{"formula": "TiMnIrSn", "sg": "F-43m, cubic", "xc": "mBEEF", "cell volume per atom [Å³ per atom]": 14.6}
{"formula": "IrRh4Al5", "sg": "P4/m", "xc": "MACE-MPA-0 (machine-learned potential)", "cell volume per atom [Å³ per atom]": 13.5}
{"formula": "Cu2ZnSiSSe3", "sg": "Cm, monoclinic", "case": "(001) biaxial strain, ε = -0.8%", "xc": "DFT-LDA", "cell volume per atom [Å³ per atom]": 19.4}
{"formula": "divanadium pentoxide (V2O5)", "sg": "P-1, triclinic", "case": "at 6 GPa", "xc": "r²SCAN", "cell volume per atom [Å³ per atom]": 11.6, "experiment": "V2O5 (Pmmn) at ambient pressure: volume 12.91 Å³/atom (diffraction)"}
{"formula": "CSi4", "sg": "C2/m", "xc": "r²SCAN", "cell volume per atom [Å³ per atom]": 15.7}
{"formula": "Rb2Cd2OSe2", "sg": "C2/m", "xc": "SevenNet-l3i5 (machine-learned potential)", "cell volume per atom [Å³ per atom]": 28.8}
{"formula": "NaScO2", "sg": "P63/mmc", "xc": "BEEF-vdW", "cell volume per atom [Å³ per atom]": 12.2, "experiment": "NaScO2 (R-3m): volume 11.77 Å³/atom (diffraction)"}
{"formula": "ScPdAuSn", "sg": "F-43m, cubic", "xc": "optB86b-vdW", "cell volume per atom [Å³ per atom]": 18.4}
{"formula": "Nb2FeMn", "sg": "Fm-3m, cubic", "xc": "r²SCAN", "cell volume per atom [Å³ per atom]": 14.4}
{"formula": "TiTaNb2W4", "sg": "C2/m", "xc": "BEEF-vdW", "cell volume per atom [Å³ per atom]": 16.8}
{"formula": "Ta3Mo4", "sg": "R3m, rhombohedral", "xc": "MACE-MPA-0 (machine-learned potential)", "cell volume per atom [Å³ per atom]": 16.7}
{"formula": "ordered In0.5Al0.5P", "sg": "P-4m2, tetragonal", "xc": "SevenNet-l3i5 (machine-learned potential)", "cell volume per atom [Å³ per atom]": 23.6}
{"formula": "RuCuAl", "sg": "P4/nmm, tetragonal", "xc": "r²SCAN", "cell volume per atom [Å³ per atom]": 12.8}
{"formula": "Ga3AlPN3", "sg": "Pm, monoclinic", "xc": "GGA-PBEsol", "cell volume per atom [Å³ per atom]": 13.1}
{"formula": "MoPt3Zn2", "sg": "P4/mmm, tetragonal", "xc": "r2SCAN-L", "cell volume per atom [Å³ per atom]": 14.9}
{"formula": "VRuSi", "sg": "P6_3/mmc, hexagonal", "xc": "HSE", "cell volume per atom [Å³ per atom]": 12.8}